Simulation summary

Within r²SCAN, GeO5Sm2 (P2_1/c, no. 14) is found to have a modulus of rigidity (G) of 56 GPa and an elastic modulus (E) of 147 GPa. Within r²SCAN, Al2Cu13S16Sn (Cm, no. 8) is found to have a modulus of rigidity (G) of 26 GPa and an elastic modulus (E) of 71 GPa. B19 MoRh (Pmma, no. 51) was studied in r²SCAN, where its modulus of rigidity (G) equals 140 GPa and its elastic modulus (E) equals 360 GPa. In the lab, CTa (Fm-3m) shows a shear modulus of 216 GPa (room-temperature experiment of Brown et al. 1966) and a Young's modulus of 487 GPa (nanoindentation). Within r²SCAN, CTa (R-3m, no. 166) is found to have a modulus of rigidity (G) of 205 GPa and an elastic modulus (E) of 507 GPa.